Calculated properties

Ni2AlSb (space group P4mm), -1.5% isotropic strain within the (100) plane
functional: MACE-MPA-0 (machine-learned potential)
volume: 14.9 Å³ per atom

MnCoPd2 (space group Pmmm), +1% uniaxial strain along [001], other dimensions held
functional: DFT (PBE)
mean distance to the nearest neighbour: 2.693 Å
shortest distance from Mn to its first shell of neighbours: 2.719 Å
longest distance from Mn to its first shell of neighbours: 2.768 Å

CdHgTe2 (space group P3m1), +1% biaxial strain in the (0001) plane
functional: PET-MAD-S 1.6+D3(BJ) (machine-learned potential)
volume: 35.2 Å³ per atom

Ti4Cu5Ni (space group P4/mmm)
functional: DFT (PBE)
spin polarisation near the Fermi level: 10.25 %

In3AlSb2As2 (space group C2), +0.8% isotropic strain within the (100) plane
functional: r2SCAN meta-GGA
longest distance from In to its first shell of neighbours: 2.839 Å
strain normal to the (100) plane: -0.849 %

alpha-LiFePO4
functional: r2SCAN meta-GGA
net moment: 0.00 μB per atom
experiment: saturation moment per atom 0.6286 μB (orthorhombic olivine, single crystal, in a saturating field, 5 K, pulsed-field magnetization)

ScIn3O6 (space group R3)
functional: PET-OMat-S (machine-learned potential)
elastic constant C44: 61.52 GPa
Poisson's ratio (Hill average): 0.320
longitudinal speed of sound in a polycrystal: 6.195 km/s
transverse speed of sound in a polycrystal: 3.189 km/s
elastic Debye temperature: 452.7 K

Ge3Si5 (space group Cm)
functional: PET-MAD-S 1.6 (machine-learned potential)
volume: 21.1 Å³ per atom

goethite (HFeO2) (space group Pnma), +3% biaxial strain in the (010) plane, other dimensions held
functional: WC
net moment: 0.00 μB per atom

CoNi3Al4 (space group R3)
functional: DFT-LDA
density of states at the Fermi level: 0.680 states/eV per atom

MoCrC2Te2 (space group P2/m)
functional: DFT (PBEsol)
volume: 16.2 Å³ per atom

GaP
functional: HSEsol
computed band gap: 2.26 eV
experiment: band gap 2.27 eV (zincblende, 300 K)